At the r²SCAN+rVV10 level, HfZrIrCo [F-43m] (remark: not the ground state) shows a density of electronic states g(E) within roughly 0.4 eV on either side of the Fermi level of 0.510 states/eV per atom, an electron spin polarization in an energy window around EF of 36.57 % and a largest local spin magnetic moment μ_spin of 1.700 Bohr magnetons.

According to r²SCAN, BeCu2SiSe4 [Amm2] has a density of electronic states g(E) within roughly 0.4 eV on either side of the Fermi level of 0.153 states/eV per atom.

According to HSE, a neutral Au-on-Pt antisite in Mg4Pt2PdAu [R-3m] (32-atom cell) has a density of electronic states g(E) within roughly 0.4 eV on either side of the Fermi level of 0.268 states/eV per atom.

According to r²SCAN, hexagonal Nb2CuAl3 [P6_3/mmc, hexagonal] has a density of electronic states g(E) within roughly 0.4 eV on either side of the Fermi level of 0.313 states/eV per atom.

According to optB88-vdW, tetragonal Sc2HfNbGe2 [P-4m2, tetragonal] has a density of electronic states g(E) within roughly 0.4 eV on either side of the Fermi level of 0.742 states/eV per atom.

According to rev-vdW-DF2, the point defect V_W^0 (site 1 of 2) in monoclinic TaW2MoSe8 [Cm, monoclinic] (24-site supercell) (remark: doubtful: the average over energy may be far from the value at the Fermi level itself, and can even change the other way) has a density of electronic states g(E) within roughly 0.4 eV on either side of the Fermi level of 0.415 states/eV per atom.

According to DFT-LDA, Pt substituting for Ge in Fe3Ge [Fm-3m] (1 in 8) has a density of electronic states g(E) within roughly 0.4 eV on either side of the Fermi level of 0.948 states/eV per atom, an electron spin polarization in an energy window around EF of -29.01 % and a largest local spin magnetic moment μ_spin of 2.553 Bohr magnetons.

According to GGA-PBEsol, the point defect V_Ag^0 (site 1 of 5) in tetragonal Ag12InAl3 [P4/mmm, tetragonal] (32-site supercell) has a density of electronic states g(E) within roughly 0.4 eV on either side of the Fermi level of 0.323 states/eV per atom.

According to HISS, the point defect Si_Pt^0 (7-fold site) in monoclinic Zr2Pt3Si4 [P2_1/c, monoclinic] (36-site supercell) has a density of electronic states g(E) within roughly 0.4 eV on either side of the Fermi level of 0.242 states/eV per atom.

According to r²SCAN+SOC, the point defect Ca_La in orthorhombic La2Rh3AuSb4 [C222, orthorhombic] (site fraction 1/6) has a density of electronic states g(E) within roughly 0.4 eV on either side of the Fermi level of 0.480 states/eV per atom.

According to HSE, Al substituting for Sn in alpha-Sn [Fd-3m] (3.12% Al) (remark: doubtful) has a density of electronic states g(E) within roughly 0.4 eV on either side of the Fermi level of 0.125 states/eV per atom.

At the HSE level, hexagonal Co3Ni [P-6m2, hexagonal] (remark: doubtful: the run may have ended in a false, metastable or unconverged electronic or spin state) shows a density of electronic states g(E) within roughly 0.4 eV on either side of the Fermi level of 0.370 states/eV per atom, an electron spin polarization in an energy window around EF of -50.24 % and a largest local spin magnetic moment μ_spin of 2.007 Bohr magnetons.

At the vdW-DF-cx level, the point defect Si_C (next to 3 Nb and 2 Ta) in hexagonal TaNbC2 [P-6m2, hexagonal] (site fraction 1/16) (remark: doubtful) shows a density of electronic states g(E) within roughly 0.4 eV on either side of the Fermi level of 0.391 states/eV per atom.

According to r²SCAN, the point defect Ni_Ru in rhombohedral RuCo6 [R-3m, rhombohedral] (with 25% nickel) has a density of electronic states g(E) within roughly 0.4 eV on either side of the Fermi level of 0.831 states/eV per atom, an electron spin polarization in an energy window around EF of -51.95 %, a net spin magnetic moment per cell of 47.33 Bohr magnetons and a largest local spin magnetic moment μ_spin of 2.007 Bohr magnetons.

According to GGA-PBEsol, the point defect Pb_Ti in rhombohedral Ti3Ni4 [R-3, rhombohedral] (site fraction 1/12) (remark: doubtful: the cells may differ in a second way, such as a distortion that only some of them made, so their differences needn't come from the stated change) has a density of electronic states g(E) within roughly 0.4 eV on either side of the Fermi level of 0.754 states/eV per atom.

According to MGGAC, tetragonal CaLaPd5As2 [P4/mmm, tetragonal] has a density of electronic states g(E) within roughly 0.4 eV on either side of the Fermi level of 0.288 states/eV per atom.

According to GGA-PBEsol, tetragonal TiRuIrSn [I-4m2, tetragonal] has a density of electronic states g(E) within roughly 0.4 eV on either side of the Fermi level of 0.369 states/eV per atom.

At the r²SCAN level, tetragonal Rh4Ni3Ag [P-4m2, tetragonal] shows a density of electronic states g(E) within roughly 0.4 eV on either side of the Fermi level of 1.502 states/eV per atom.

In the lab, ZnSe (F-43m) shows a shear modulus of 29.1 GPa. In the lab, ZnSe (zincblende, F-43m) shows a Young's modulus of 67 GPa. According to DFT-LDA, B1 ZnSe has a density of electronic states g(E) within roughly 0.4 eV on either side of the Fermi level of 0.381 states/eV per atom, an arithmetic mean of the Voigt and Reuss shear moduli of 42.36 GPa, a VRH Young's modulus of 109.8 GPa, a c11 of 151.9 GPa, a c12 of 58.85 GPa and a c44 of 39.77 GPa.

According to r²SCAN+D3(BJ), the point defect Sc_Mg^0 (next to 2 La, 10 Mg and 2 Sc) in tetragonal Mg6LaSc [P4/mmm, tetragonal] (32-site supercell) has a density of electronic states g(E) within roughly 0.4 eV on either side of the Fermi level of 0.577 states/eV per atom.

At the r²SCAN level, Co substituting for Rh (next to 8 Hf and 6 Rh) in Hf4MnRh3 [P4/mmm] (1 in 12) shows a density of electronic states g(E) within roughly 0.4 eV on either side of the Fermi level of 0.574 states/eV per atom, an electron spin polarization in an energy window around EF of 0.12 % and a largest local spin magnetic moment μ_spin of 1.629 Bohr magnetons.

According to GGA-PBEsol, the point defect Au_Mg^0 in monoclinic Mg2Au3Ag4 [C2/m, monoclinic] (36-site supercell) has a density of electronic states g(E) within roughly 0.4 eV on either side of the Fermi level of 0.273 states/eV per atom.

According to HISS, tetragonal Pd5SnSi [P4/mmm, tetragonal] has a density of electronic states g(E) within roughly 0.4 eV on either side of the Fermi level of 0.156 states/eV per atom.

According to DFT-LDA, tetragonal Ta4CoP [I422, tetragonal] has a density of electronic states g(E) within roughly 0.4 eV on either side of the Fermi level of 0.702 states/eV per atom.

According to rMS-RPBEl, the point defect Au_Ni in tetragonal VNi [P4/nmm, tetragonal] (site fraction 1/16) has a density of electronic states g(E) within roughly 0.4 eV on either side of the Fermi level of 0.916 states/eV per atom.

According to HSE, the point defect Sb_Bi in hexagonal Sc2PBi [P6_3/mmc, hexagonal] (site fraction 1/8) has a density of electronic states g(E) within roughly 0.4 eV on either side of the Fermi level of 0.263 states/eV per atom.

At the HISS level, Fe substituting for Mn (site 1 of 3) in MnGa [R-3m] (1 in 13) shows a density of electronic states g(E) within roughly 0.4 eV on either side of the Fermi level of 0.367 states/eV per atom, an electron spin polarization in an energy window around EF of -25.44 %, a net spin magnetic moment per cell of 46.73 Bohr magnetons and a largest local spin magnetic moment μ_spin of 3.954 Bohr magnetons.

At the rVV10 level, the point defect Br_Se (next to 2 In, 1 Sb and 1 Se) in monoclinic InSbSe4 [P2/m, monoclinic] (site fraction 1/16) shows a density of electronic states g(E) within roughly 0.4 eV on either side of the Fermi level of 0.565 states/eV per atom.

According to r²SCAN, the point defect Sn_Mg in Heusler MgNi2In (site fraction 1/8) has a density of electronic states g(E) within roughly 0.4 eV on either side of the Fermi level of 0.564 states/eV per atom.

According to GGA-PBEsol, the point defect Ru_Ir in monoclinic FeIr4Co3 [C2/m, monoclinic] (site fraction 1/16) (remark: doubtful: it relaxed to a cell whose proportions differ from the given one's by over 8%) has a density of electronic states g(E) within roughly 0.4 eV on either side of the Fermi level of 1.301 states/eV per atom, an electron spin polarization in an energy window around EF of 2.05 %, a net spin magnetic moment per cell of 15.77 Bohr magnetons and a largest local spin magnetic moment μ_spin of 2.019 Bohr magnetons.

According to HSE, the point defect V_Y^0 in monoclinic La2YSc [Cm, monoclinic] (36-site supercell) has a density of electronic states g(E) within roughly 0.4 eV on either side of the Fermi level of 1.113 states/eV per atom.

At the rev-vdW-DF2 level, AlB2-type YB2 shows a density of electronic states g(E) within roughly 0.4 eV on either side of the Fermi level of 0.344 states/eV per atom.